Task: estimate the LDA result for Ag2S (Pn-3m).
Answer: calculated band gap 1.81 eV
In experiments on Ag2S (α), the band gap is 0.9 eV (bulk, approximate).

Task: estimate the PET-OMat-S (machine-learned potential) result for Hf substituting for Ta (HfTa) in TaSiAs (No. 129) (1 of 8 replaced).
Answer: substitution energy -0.59 eV

Q: What does r2SCAN give for the (11-20) surface of BaPtSb (P-6m2) (11.5 Å film)?
A: The work function is 3.58 eV.

Q: What does PBEsol give for Mo2Co(101) (No. 140) (film 9.2 angstroms in thickness)?
A: The calculated band gap is 0.00 eV.

Task: estimate the HSE06@PBE result for In4AlGaSe3S3 (No. 8).
Answer: calculated band gap 2.01 eV

Task: estimate the optB88-vdW result for Ti substituting for Nb (TiNb) in TaNb2C3 (No. 164) (1 of 8 replaced) (remark: doubtful: it includes the strain energy of another functional's geometry).
Answer: substitution energy -0.87 eV

Task: estimate the PBEsol result for a neutral Ga-site vacancy (VGa) (site 4 of 6) in Ga3P2As (No. 8) (36-atom supercell, elemental reference states) (remark: doubtful).
Answer: formation energy 3.43 eV

Task: estimate the MACE-MPA-0 (machine-learned potential) result for S substituting for Se (SSe) (site 2 of 4) in PtPd3Te4Se4 (No. 156) (1 of 12 replaced).
Answer: substitution energy 0.29 eV

Q: What does r2SCAN give for KSb2 (No. 12)?
A: The lattice constant a is 13.46 Å, the lattice constant b is 4.177 Å, the lattice constant c is 8.559 Å and the β of the conventional cell is 103.9 °.
When it is measured, a = 14.176, b = 4.242, c = 7.093 Å (295 K, Guinier powder X-ray diffraction, on the paper's own axes).

Q: What does PW91 give for the (100) surface of RuPb2 (P42/mnm) (10.1 Å film)?
A: The density of states within about 0.2 eV of the Fermi level is 0.698 states/eV per atom.

Q: What does HSE06@PBE give for a (11-20) film of AlN (about 11 Å thick)?
A: The calculated smallest direct gap is 4.204 eV.

Q: What does PBE give for CuAu-I AlInAs2?
A: The elastic Debye temperature is 292.5 K.

Q: What does PBE+D3 give for the (001) surface of MgO (Fm-3m) (8.5 Å film)?
A: The calculated band gap is 3.62 eV.
Measurements on bulk MgO (Fm-3m) find a band gap of 7.7 eV (approximate).

Task: estimate the r²SCAN+D3(BJ) result for In2GaAs3(11-20) (No. 156) (film 6.4 angstroms in thickness) (remark: doubtful: it includes the strain energy of another functional's geometry).
Answer: surface energy 0.73 J/m²

Q: What does r2SCAN give for a two-dimensional structure of Ge3H?
A: The calculated band gap is 0.78 eV.

Task: estimate the PBE0@PBE result for HfSiO4(110) (No. 141) (film 4.6 angstroms in thickness).
Answer: ionization energy 9.51 eV

Task: estimate the PBE result for N substituting for O (NO) (site 2 of 3) in GeSi2O6 (No. 5) (x_N = 16.7%).
Answer: net spin moment of the cell 1 μB and largest spin moment on one atom 0.543 μB

Q: What does PBE give for TaVP2(100) (No. 44) (film 9.7 angstroms in thickness)?
A: The work function is 4.71 eV.

Q: What does LDA give for TiSi2-type TiGe2(001) (film 6.5 angstroms in thickness)?
A: The density of states within about 0.2 eV of the Fermi level is 1.082 states/eV per atom.

Q: What does MACE-MPA-0 (machine-learned potential) give for Ga2PAs(100) (No. 31) (film 7.9 angstroms in thickness)?
A: The surface energy is 0.63 J/m².

Q: What does PBEsol give for AlCu (No. 166)?
A: The lattice constant a is 2.743 Å, the lattice constant c is 12.19 Å, the density is 5.679 g/cm³, the mean distance to the nearest neighbour is 2.576 Å and the shortest distance between two atoms is 2.576 Å.
In the lab, AlCu (body-centered orthorhombic) shows a density of 5.13 g/cm³.

Task: estimate the PBE result for Ga3As2P(100) (No. 119) (film 10.0 angstroms in thickness).
Answer: electron affinity 4.14 eV

Q: What does optB88-vdW give for Cl substituting for S (ClS) in HfSTe (No. 156) (1 of 9 replaced)?
A: The substitution energy is 0.40 eV.

Task: estimate the PBE+D3(BJ) result for Al substituting for Mo (AlMo) in WMoSe4 (No. 187) (1 of 4 replaced).
Answer: substitution energy 2.91 eV